DFT results

orthorhombic BaAg2MnSe4 (I222) / DFT-r2SCAN / mean atomic volume: 25.9 A^3/atom
orthorhombic PtAu3Cu2Al10 (Amm2) / DFT-PBEsol / mean atomic volume: 15.5 A^3/atom
rhombohedral La2Mn17 (R-3m) / PET-OMat-S (machine-learned potential) / mean atomic volume: 13.7 A^3/atom
cubic Ag2HfWO6 (Fm-3m) / DFT-r2SCAN / mean atomic volume: 12.6 A^3/atom
monoclinic Ca2SOCl2 (C2) / HSE06+D3 / mean atomic volume: 23.1 A^3/atom
monoclinic C4H9NO4Se (Pc), 1 GPa / HSE06+D3 / mean atomic volume: 9.3 A^3/atom
rhombohedral BaCu2Ga (R-3m) / DFT-r2SCAN / mean atomic volume: 22.5 A^3/atom
orthorhombic Zn7Cu (Fmmm) / HSE12 / mean atomic volume: 14.6 A^3/atom
tetragonal MgScTa (I4mm) / MS0 / mean atomic volume: 20.7 A^3/atom
cubic ZnHg3S4 (P-43m) / DFT (LDA) / mean atomic volume: 23.1 A^3/atom
β-BeO, under biaxial strain of -1% in the (001) plane / DFT-PBEsol / mean atomic volume: 7.1 A^3/atom [measured: unstrained BeO (P42/mnm): volume = 6.97 Å³/atom (diffraction)]
C26H34N4 (P-1), at 2 GPa / r²SCAN+D3(BJ) / mean atomic volume: 7.1 A^3/atom [measured: C26H34N4 (P-1) at ambient pressure: volume = 8.30 Å³/atom (173 K, diffraction)]
CaNi2Sb2 (C2/m) / DFT-r2SCAN / mean atomic volume: 20.2 A^3/atom
tetragonal PdIn2F5 (P4/mmm) / DFT-PBEsol / mean atomic volume: 18.3 A^3/atom
monoclinic C4H3N3 (Pc), +4.5% uniaxial deformation along [001] / DFT (LDA) / mean atomic volume: 9.8 A^3/atom [measured: unstrained C4H3N3 (Pc): volume = 10.74 Å³/atom (158 K, diffraction)]
monoclinic Y2O3 (C2/m), 20 GPa / SevenNet-0 (machine-learned potential) / mean atomic volume: 12.4 A^3/atom [measured: Y2O3 (Ia-3) at ambient pressure: volume = 14.90 Å³/atom (295 K, diffraction)]
rhombohedral TaNb5C6 (R32) / PET-MAD-S 1.6 (machine-learned potential) / mean atomic volume: 13.1 A^3/atom
V5Re6Si (Cmmm) / DFT-r2SCAN / mean atomic volume: 13.7 A^3/atom
MoCo (Pm-3m) / EAM (force field) (remark: not the ground state) / mean atomic volume: 13.7 A^3/atom
triclinic Zn2CdHg2Se2Te3 (P1), P1-type order, 59% pairs of dissimilar atoms / PET-OMAD-S (machine-learned potential) / mean atomic volume: 29.3 A^3/atom
rhombohedral SrNiCuZn (R3m) / DFT-r2SCAN / mean atomic volume: 19.9 A^3/atom
B20 PtAl, +1% uniaxial deformation along [110] / DFT-HSE06 / mean atomic volume: 14.5 A^3/atom
CrBiO3 (Pm-3m) / DFT-r2SCAN (remark: not the ground state) / mean atomic volume: 11.5 A^3/atom [measured: CrBiO3 (C2/c): volume = 11.78 Å³/atom (7 K, diffraction)]
orthorhombic Cu3Te2 (Cmcm) / PET-OMat-S (machine-learned potential) / mean atomic volume: 19.0 A^3/atom
monoclinic TaNb4Ru5 (P2/m), +0.8% uniaxial deformation along [001] / DFT-r2SCAN / mean atomic volume: 15.8 A^3/atom
HfTi3O8 (P2) / DFT-PBEsol / mean atomic volume: 10.6 A^3/atom
trigonal TlGaSSe (P3m1), +0.75% uniaxial deformation along [1-100] / HSE06+D3 / mean atomic volume: 26.2 A^3/atom
cubic Ba2MgSeO6 (Fm-3m) / DFT (LDA) / mean atomic volume: 12.2 A^3/atom
orthorhombic Ga2O3 (Pnma) / DFT-PBEsol / mean atomic volume: 11.8 A^3/atom [measured: Ga2O3 (C2/m): volume = 10.44 Å³/atom (273 K, diffraction)]
tetragonal Zr3TiO8 (I-42m), under biaxial strain of -0.8% in the (001) plane / PET-MAD-S 1.6 (machine-learned potential) / mean atomic volume: 10.9 A^3/atom
Zr3S3Se2Te (Cm) / r²SCAN+D3(BJ) / mean atomic volume: 25.4 A^3/atom
triclinic Fe3As2O8 (P-1), under biaxial strain of -2% in the (001) plane / PET-OMat-S (machine-learned potential) / mean atomic volume: 13.1 A^3/atom